Simulation summary

r2SCAN+rVV10 predicts that Cs2Na2Te4Zr [C222] has a calculated band gap of 2.06 eV.
r²SCAN predicts that Hf2N [Pnnm] has a plasma frequency of 3.96 eV, a root-mean-square Fermi velocity of 4.95 ×10⁵ m/s, a resistivity–mean free path product (ρλ) of 15.9 ×10⁻¹⁶ Ω m², a lowest Drude plasma frequency of 3.29 eV, a largest principal value of ωp of 5.03 eV and a figure of merit ρλ along the optimal transport axis of 9.85 ×10⁻¹⁶ Ω m².
r²SCAN gives AsSc2Te [R3m] a Sc 3d orbital occupancy per atom of 1.9, a centre of gravity of the occupied Sc 3d states with respect to the Fermi energy of -2.61 eV, an As 4s orbital occupancy per atom of 1.6, a centre of gravity of the occupied As 4s states with respect to the Fermi energy of -11.35 eV, an As 4p orbital occupancy per atom of 4.1 and a centre of gravity of the occupied As 4p states with respect to the Fermi energy of -3.30 eV.
r²SCAN predicts that CaRh4Sc3 [R-3m] has a G-modulus of 53.0 GPa, an elastic modulus of 139 GPa, a transverse contraction ratio of 0.31, a crystallographic density Dx of 7.10 g/cm3, a bulk modulus −V(∂P/∂V) of 125 GPa and a universal anisotropic index of 0.12.
r²SCAN gives Al9Co3Sc2 [Cmcm] a perceptual lightness L* of 77, an a* of 0.00, a b* coordinate in CIELAB colour space of -1 and a chroma C* of 1.
r²SCAN gives FePb3Zr5 [P6_3/mcm] (remark: metallic, and in good metals electrons carry most of the heat) a bulk-to-shear modulus ratio of 1.72, a longitudinal sound velocity vL of 4.44 km/s, a speed of sound (transverse waves) of 2.54 km/s, a mean sound speed of 2.82 km/s, a Debye temperature TD of 300 K and an amorphous limit of the lattice thermal conductivity of 0.68 W m⁻¹ K⁻¹.
r2SCAN+rVV10 predicts that C12H17NO4S [P2_1] has a shortest H–N distance of 1.02 Å, a shortest H–O distance of 1.06 Å, a shortest C–H distance of 1.08 Å, a shortest C–O distance of 1.23 Å, a shortest H–S distance of 1.35 Å and a dNN(C–C) of 1.39 Å.
r²SCAN predicts that dimanganese arsenide [Pm] has a stiffness matrix element C44 of 30.7 GPa, a stiffness matrix element C55 of 42.4 GPa, a stiffness matrix element C66 of 45.1 GPa, a stiffness matrix element C15 of -3.9 GPa, a stiffness matrix element C25 of -1.7 GPa and a stiffness matrix element C35 of -1.9 GPa.
r2SCAN+rVV10 gives Na2SrHgSb2 [Pmc21] a volume per atom of 29.0 Å^3/atom.
r2SCAN+rVV10 predicts that AmCsSe2 [R-3m] has a reflectivity (450 nm) of 16 %, a reflectivity (550 nm) of 21 %, a reflectivity (633 nm) of 20 % and a reflectivity (650 nm) of 20 %.
r2SCAN+U+rVV10 predicts that (NH4)2Ni(H2P2O7)2·2H2O [P-1] has a volume per atom of 9.0 Å^3/atom. In experiments on it, the volume is 9.62 Å³/atom (301 K, diffraction).
r²SCAN gives SrAg2Ta2O7 [Immm] a CBM effective mass of 0.58 m0.